Compound; Space group; Case; Functional; Remark; Result; lab value
Sn₂O₃ (tin sesquioxide); #12; -; r2SCAN+D3(BJ); -; calculated band gap 1.6 eV; -
Sc₃Sb₂Se; #71; -; PBEsol; -; formation energy -1.2 eV per atom; -
ordered Sn₀.₈Ge₀.₂Te; #79; -; PBEsol; -; bulk modulus 44 GPa; Sn0.8Ge0.2Te (alloy, Fm-3m): bulk modulus = 36.89 GPa (diamond-anvil synchrotron X-ray diffraction at room temperature)
CuPt3Al8; Pm-3m; -; HSE06; -; bulk modulus 125 GPa; -
HfZr₃STe₇; #156; -; LDA; -; volume 27 Å³ per atom; -
In₂Sb₂S₃Se₃; #160; constrained to the Bi₂Sb₂S₃Se₃ lattice; HSE06+D3(BJ); -; calculated smallest direct gap 1.500 eV; -
Ca₂CuZn₃; #166; -; rVV10; -; volume 20 Å³ per atom; -
Mg3Zn3Te5Se; Cm; -; r2SCAN+rVV10; -; "density 4.696 g/cm³; mean distance to the nearest neighbour 2.618 Å; lattice constant a 7.421 Å; lattice constant b 11.93 Å; lattice constant c 8.365 Å; β of the conventional cell 109.7 °"; -
ordered Hg₀.₅Zn₀.₅Te; #122; at p = 4.5 GPa; HSE06; -; "lattice constant a 6.186 Å; lattice constant c 12.29 Å; density 7.363 g/cm³; mean distance to the nearest neighbour 2.632 Å"; -
ZrIrCu; Cmcm; -; HSE06; -; volume 16 Å³ per atom; -
CdAs2; I4122; -; PBEsol; without LO-TO splitting; highest zone-center phonon 252 cm⁻¹; -
In₂GaP₂As; #5; -; PBEsol+D3; doubtful: it includes the strain energy of another functional's geometry; energy of mixing from Ga3P2As and In3P2As in the C222 structure 7.398 meV/atom; -
CsNaLiLaI6; R3; -; r2SCAN; -; formation energy -1.8 eV per atom; -
rutile hafnium oxide; -; -1% isotropic strain within the (001) plane; PET-OMat-S (machine-learned potential); -; "mean lattice thermal conductivity at 300 K 21.00 W/(m K); lattice thermal conductivity across the c axis at 300 K 18.36 W/(m K); lattice thermal conductivity along the c axis at 300 K 26.27 W/(m K); mean lattice thermal conductivity at 300 K with a single isotope of each element 21.10 W/(m K)"; "unstrained HfO2 (monoclinic, P21/c): thermal conductivity = 1.14 W/(m K); unstrained HfO2 (phase not stated): thermal conductivity = 1.73 W/(m K) (ceramic), thermal conductivity = 1.14 W/(m K) (298 to 698 K)"
Y₂NiIn; #123; -; LDA; without LO-TO splitting; highest zone-center phonon 173 cm⁻¹; -
AgAl₇; #10; -; HSE06; -; formation energy 0.0 eV per atom; -